{"compound": "vacancy-ordered double perovskite Cs2I6Pt", "method": "r2SCAN+rVV10", "cell volume per atom [Å3/atom]": 41, "expt.": "volume = 38.59 Å³/atom (diffraction)"}
{"compound": "AlGa5P6", "space_group": "Cm", "method": "r2SCAN", "remark": "doubtful", "electron effective mass m* [mₑ]": 0.35}